TASK run on CuAg3Si2Se6 (space group P1), under 1.5 GPa finished: theoretical smallest direct gap = 1.779 eV
r²SCAN run on HgIn4Sb4Se (space group R3m) finished: theoretical band gap = 0.00 eV
LDA run on Ba2HfFeO6 (space group Fm-3m) finished: net magnetic moment = 0.35 μB/atom
r²SCAN run on RbKBaSnI6 (space group R3) finished: mean electron effective mass = 0.89 m_e
GGA-PBEsol run on RuPdGaAl (space group F-43m) finished: volume = 13.6 Å³/atom
HSEsol run on rock-salt tantalum carbide (space group Fm-3m) finished: volume = 10.8 Å³/atom; vs expt.: volume 11.04 Å³/atom (diffraction)
MACE-MPA-0 (machine-learned potential) run on YCuSe2 (space group C2/m) finished: volume = 23.7 Å³/atom
HSE12s run on In3SbSe2 (space group Immm), under 0.5 GPa finished: theoretical band gap = 0.00 eV
GGA-PBEsol run on ScHfTi2N4 (space group P2/m) finished: formation energy = -1.96 eV/atom
MACE-MPA-0 (machine-learned potential) run on MgNi2Al (space group P4/mmm), +1.5% uniaxial strain along [110] (remark: without LO-TO splitting) finished: highest zone-center phonon frequency = 302 cm-1
LDA run on Ba2PtAu (space group Amm2) finished: density of states within about 0.2 eV of the Fermi level = 0.547 states/eV per atom, mean Fermi velocity = 5.170 10⁵ m/s
HSE12 run on Ga6AlP5As2 (space group R3m), fixed In6AlP5As2 cell finished: theoretical smallest direct gap = 0.897 eV
LDA run on iron monoaluminide (space group Imma), (001) biaxial strain, ε = +1% finished: theoretical band gap = 0.00 eV; vs expt.: unstrained FeAl (Pm-3m): band gap 0 eV (metallic, no gap)
LDA run on C54 RuAl2 (remark: doubtful: the gap is so narrow that the bands may be crossed or inverted) finished: theoretical band gap = 0.09 eV; vs expt.: band gap 0.3 eV (polycrystal, 95% dense, Arrhenius fit of resistivity above 500 K)
HISS run on Cu3Sn (space group P63/mmc), (11-20) biaxial strain, ε = +3% finished: theoretical band gap = 0.00 eV; vs expt.: unstrained Cu3Sn (phase not stated): band gap 0 eV (a metal, no gap)
vdW-DF2 run on KNaMg2Bi2 (space group P4mm) finished: volume = 33.8 Å³/atom
r²SCAN run on Ti2Pd3Ag (space group P4mm), fixed Hf2Pd3Ag cell finished: density of states within about 0.2 eV of the Fermi level = 0.453 states/eV per atom, Drude plasma energy (mean over directions) = 3.645 eV, Drude plasma energy (in the basal plane) = 3.899 eV, Drude plasma energy (along c) = 3.074 eV, resistivity times mean free path, ρλ (mean over directions) = 18.17 10⁻¹⁶ Ω m², resistivity times mean free path, ρλ (in the basal plane) = 15.55 10⁻¹⁶ Ω m²
r²SCAN run on Be2ZnHgS4 (space group P-42m) finished: formation energy = -0.85 eV/atom
MACE-MPA-0 (machine-learned potential) run on La2ZnAgGe2 (space group P-6m2) finished: formation energy = -0.67 eV/atom
optB86b-vdW run on BaAu2Bi2 (space group P21/m), fixed BaAu2Sb2 cell finished: density of states within about 0.2 eV of the Fermi level = 0.321 states/eV per atom
r²SCAN run on Mg2KInS4 (space group I-42m) (remark: without LO-TO splitting) finished: highest zone-center phonon frequency = 333 cm-1
r²SCAN run on LaLu3Se4F4 (space group Imm2), fixed LaLu3S4F4 cell (remark: without LO-TO splitting) finished: highest zone-center phonon frequency = 417 cm-1
r²SCAN run on Ba4Ag (space group Pm-3m) finished: theoretical band gap = 0.00 eV
r²SCAN run on RbCsAuBi (space group Ama2) (remark: doubtful) finished: hole mass (harmonic mean over directions) = 1.564 m_e